Computed values

Task: estimate the HSE06@PBE result for a sheet of Ga3SeS2 [C2/m] (1 layer).
Answer: electron affinity 3.46 eV

Q: What does DFT-r2SCAN give for V2AlC MAX phase [P63/mmc]?
A: The electronic density of states near the Fermi level (within about 0.2 eV) is 0.538 states/eV per atom.

Q: What does DFT-PBEsol give for a neutral Nb vacancy in Hf2ZrNbN4 [Cmmm] (32-atom cell, from the pure elements)?
A: The E_f is 1.52 eV.

Q: What does DFT-PBE give for an indium-for-niobium substitution in a sheet of Nb2CS2 (on 1 of 14 sublattice sites)?
A: The electronic density of states near the Fermi level (within about 0.4 eV) is 0.245 states/eV per atom.

Task: estimate the DFT-PBE result for Zn substituting for Co in ThCr2Si2-type BaCo2As2 [I4/mmm] (25% Zn).
Answer: electronic density of states near the Fermi level (within about 0.4 eV) 0.780 states/eV per atom, spin polarization P close to the Fermi level -4.59 %, total magnetization of the cell 1.911 μ_B and maximum spin magnetic moment on a single atom 0.666 μ_B

Task: estimate the DFT (LDA) result for a lead-for-aluminum substitution in GaAlB4N6 [P3m1] (on 1 of 4 sublattice sites).
Answer: total magnetization of the cell 1 μ_B and maximum spin magnetic moment on a single atom 0.169 μ_B

Experimentally, bulk AgCl (Fm-3m) has a band gap of 3.25 eV.
Task: estimate the PBE0@PBE result for a rock-salt AgCl(001) slab (8.4 Å thick film).
Answer: calculated electronic band gap 3.38 eV

Task: estimate the rev-vdW-DF2 result for Pt2SSe3 [Pm].
Answer: electronic density of states near the Fermi level (within about 0.4 eV) 0.269 states/eV per atom

Q: What does DFT (LDA) give for a germanium-for-indium substitution in beta-InSe (on 1 of 16 sublattice sites) (remark: doubtful: it includes the strain energy of another functional's geometry)?
A: The energy of substitution is 1.30 eV.

Experiment gives KAuO2 (Pmmm) a volume of 15.75 Å³/atom (diffraction).
Task: estimate the SevenNet-l3i5+D3(BJ) (machine-learned potential) result for KAuO2 [P21/c].
Answer: atomic volume 16.2 Å3/atom

Task: estimate the r2SCAN+D3(BJ) result for a two-dimensional (2D) nanosheet of InGaSe2 [R3m] (1 ML).
Answer: calculated lowest direct band-gap energy E_dir 2.090 eV

Task: estimate the DFT-PBEsol result for a vacancy-ordered double perovskite Cs2PbCl6(111) slab (18.8 Å thick film).
Answer: ionization potential 6.95 eV

Task: estimate the DFT (LDA) result for the neutral tin self-interstitial in alpha-SnO (32-atom supercell).
Answer: electronic density of states near the Fermi level (within about 0.4 eV) 0.163 states/eV per atom

Task: estimate the r2SCAN+rVV10 result for a (010)-oriented surface of modderite (CoAs) (7.0 Å thick film) (remark: doubtful).
Answer: workfunction 5.07 eV

Task: estimate the RPBE result for a silicon-for-gallium substitution (site 3 of 3) in InGa5N6 [R3] (on 1 of 10 sublattice sites) (remark: doubtful: it includes the strain energy of another functional's geometry).
Answer: energy of substitution -0.19 eV

Task: estimate the DFT-PBE result for an ilmenite-type NiTiO3(0001) slab (4.6 Å thick film).
Answer: ionization potential 2.30 eV